Calculated properties

Crystal & Space group & Case & Method & Remark & Result & experiment \\
\hline
TaTiWMo & Pmmn, #59 & -1.5% uniaxial strain along [100] & MACE-MPA-0 (machine-learned potential) & - & V/N 16.4 Å³/atom & - \\
BaSe3 & P-421m & +2.25% biaxial strain in the (001) plane & DFT (PBEsol) & - & lowest zone-center optical phonon frequency (negative if imaginary) 52.56 cm^-1 & - \\
Sr$_2$NiTeO$_6$ & I4/m, #87 & - & DFT (r2SCAN) & not the ground state & largest atomic spin magnetic moment 1.651 Bohr magnetons & - \\
ordered Sn$_{0.5}$Ge$_{0.5}$O$_2$ & Pnc2, #30 & +3% biaxial strain in the (001) plane & PET-MAD-S 1.6+D3(BJ) (machine-learned potential) & - & V/N 10.8 Å³/atom & - \\
YMnAl & P4/nmm & - & DFT (PBEsol) & - & bulk modulus K 79 GPa & - \\
WTiSi$_2$ & Pm, #6 & - & PET-MAD-S 1.6 (machine-learned potential) & doubtful: it relaxed to a cell whose proportions differ from the given one's by over 8%; without LO-TO splitting & highest Γ-point phonon frequency 448 cm^-1 & - \\
Sn$_3$SSe$_5$ & P3m1, #156 & -1% biaxial strain in the (0001) plane & HSE06@PBE & - & calculated minimum direct band gap 1.412 eV & unstrained Sn3SSe5 (alloy, P-3m1): optical gap = 1.41 eV (300 K, piezoreflectance) \\
ordered Ge$_{0.4}$Si$_{0.6}$ & Imm2, #44 & +1% uniaxial strain along [001] & DFT (PBEsol) & - & hole effective mass (harmonic mean over directions) 0.163 m₀; elastic strain energy 0.703 meV atom⁻¹; σ$_{uniaxial}$ (tensile > 0) 1.118 GPa & - \\
La$_4$CuAlO$_8$ & C2/m, #12 & -2.4% biaxial strain in the (010) plane & DFT (PBEsol) & - & V/N 13.0 Å³/atom & - \\
lutetium scandium oxide & R3m, #160 & +3% uniaxial strain along [0001] & PET-OMat-S (machine-learned potential) & - & V/N 13.5 Å³/atom & - \\
Fe$_4$Ta$_2$O$_9$ & P-3c1, #165 & +1.5% biaxial strain in the (0001) plane & DFT (PBE) & - & out-of-plane strain ε$_⊥$ for the (0001) orientation -1.513 % & - \\
ordered GaSe$_{0.5}$S$_{0.5}$ & - & sheet, -1% biaxial strain in its plane & HSE03 & doubtful & EA 3.58 eV & - \\